Calculated properties

Zr-Au-Al compound ZrAuAl (P6$_3$mc) | r2SCAN+SOC | E$_{form}$ -0.7 eV atom⁻¹
Ag$_2$CdSiSe$_2$Te$_2$ (C2) | r2SCAN | highest Γ-point phonon frequency of the simulation cell 392.6 cm⁻¹
Y-La-In-Sn compound YLaInSn (F-43m) | r2SCAN | E$_{form}$ -0.6 eV atom⁻¹
AgZrPd2 (P4/mmm), on the lattice of MgZrPd2 | PBEsol | DOS near E$_F$ (about ±0.2 eV) 0.677 states/eV per atom | average Fermi velocity 4.016 10⁵ m/s | direction-averaged ω$_p$ 5.159 eV | free-carrier plasma energy in the ab plane 4.643 eV | unscreened plasma frequency along c 6.061 eV | directionally averaged resistivity–mean free path product 10.64 10⁻¹⁶ Ω m²
Ti-Zr compound TiZr$_2$ (I4/mmm), constrained to the HfZr$_2$ lattice | r2SCAN | DOS near E$_F$ (about ±0.2 eV) 1.765 states/eV per atom | average Fermi velocity 2.452 10⁵ m/s | direction-averaged ω$_p$ 4.223 eV | free-carrier plasma energy in the ab plane 4.569 eV | unscreened plasma frequency along c 3.426 eV | directionally averaged resistivity–mean free path product 8.259 10⁻¹⁶ Ω m²
ZnPI (Cmcm) | r2SCAN+D3(BJ) | V/N 27 Å3/atom
Ti-Ag-Zn compound Ti$_4$AgZn (P4/mmm) | r2SCAN | lattice parameter a 2.982 Å | unit cell dimension c 11.18 Å | crystal density 6.090 g/cm³ | mean nearest-neighbour (NN) spacing 2.787 Å
Bi$_4$Sb$_2$S$_3$ (P-3m1), (0001) biaxial strain, ε = +0.75% | PET-OMat-S+D3(BJ) (machine-learned potential) | strain energy per atom 0.607 meV atom⁻¹ | average in-plane stress (σ$_{xx}$ + σ$_{yy}$)/2 (tensile > 0) 0.425 GPa
HfTiOS (R3m) | PBEsol | lowest optical phonon frequency at Γ (imaginary shown as negative) 169.3 cm⁻¹
AsTe$_3$ (P4/mmm) | LDA | lowest optical phonon frequency at Γ (imaginary shown as negative) 48.86 cm⁻¹
NaAlSnS$_4$ (sodium aluminum tin sulfide) (I-4) | PBEsol (remark: doubtful) | hole conductivity effective mass (directional harmonic mean) 1.833 m_e
ZrNb$_2$N$_3$ (zirconium niobium nitride) (P-6m2) | r2SCAN+SOC | DOS near E$_F$ (about ±0.4 eV) 0.295 states/eV per atom
kotulskite (palladium monotelluride), uniaxial strain ε = -0.75% along [0001] | r2SCAN (remark: doubtful) | average Fermi velocity 5.830 10⁵ m/s
SrCaAu2Zn (Imm2), +2% uniaxial strain along [001], other dimensions held | r2SCAN | DOS near E$_F$ (about ±0.2 eV) 0.427 states/eV per atom | strain energy per atom 2.376 meV atom⁻¹ | tension-positive uniaxial stress 1.499 GPa
Sc-Ta-Al compound ScTaAl$_4$ (F-43m) | PBEsol | bulk modulus 124 GPa
TaAs (P-62m) | optB88-vdW (remark: without LO-TO splitting) | highest optical phonon frequency at Γ 271 cm⁻¹; vs experimental value: TaAs (I41md): highest zone-centre phonon 261 cm⁻¹ (at room temperature, by polarised Raman scattering, on a single crystal)